| crystal | space group | case | functional | volume [Å³ per atom] | measured |
|---|---|---|---|---|---|
| Ba3GeO4 | Pmn2_1, #31 | - | r²SCANh | 20.3 | - |
| Y2HfO5 | Pnma, #62 | - | r²SCAN | 13.7 | - |
| defect chalcopyrite CdGa2Te4 | - | - | r²SCAN | 32.8 | volume = 31.32 Å³/atom (diffraction) |
| LiBeBO3 | P-1, #2 | - | PBE0 | 8.5 | volume = 8.54 Å³/atom (293 K, diffraction) |
| TaNb2O6 | P4_2/mnm, #136 | - | HSE | 11.8 | - |
| corundum-type Mg4Nb2O9 | - | - | r²SCAN | 10.7 | volume = 10.79 Å³/atom (diffraction) |
| VBO4 | P2_1, #4 | no spin | r²SCAN | 14.0 | - |
| As2Se5 | Fdd2 | - | r²SCAN | 33.3 | - |
| ordered Hf0.75Zr0.25N | P-6m2, #187 | - | r²SCAN | 11.8 | - |
| Rb3Y(BO3)2 | P-3m1, #164 | - | r²SCAN+rVV10 | 15.7 | - |
| Hf5O2 | C2/c, #15 | - | r²SCAN | 16.3 | - |
| AgIn5Se4S4 | P-42m, #111 | - | r²SCAN+rVV10 | 26.9 | - |
| ordered Mg0.5Cd0.5Ag | Fm-3m, #225 | - | r²SCAN | 18.3 | volume = 18.29 Å³/atom (diffraction) |
| RbZnTiOF5 | Imma, #74 | - | HSE | 15.3 | - |
| BaNi3V2O8(OH)2 | R-3m, #166 | - | r²SCAN+U | 11.6 | BaNi3V2O8(OH)2 (C2/m): volume = 11.60 Å³/atom (293 K, diffraction) |
| Cu2CdSiSeS3 | Cm, #8 | - | r²SCAN+rVV10 | 19.6 | - |
| CsSO3F | P21/c | - | r²SCAN+rVV10 | 17.9 | - |
| Sc4Pd3Cu | P4/mmm, #123 | - | r²SCAN | 17.6 | - |
| eta-carbide-type Ti4Ni2O | - | - | r²SCAN | 12.8 | volume = 12.98 Å³/atom (diffraction) |
| Ti3V3Si2B | P-62m, #189 | - | r²SCAN | 13.5 | - |
| Lu3S4 | Cmmm | - | r²SCAN | 22.1 | - |
| ordered Hg0.75Cd0.25Te | P-43m, #215 | - | r²SCAN+rVV10 | 34.8 | - |
| MnFeAl4 | P4/mmm, #123 | - | r²SCAN | 13.3 | - |
| BiTiNbO6 | Pna21 | - | HSEsol | 11.9 | - |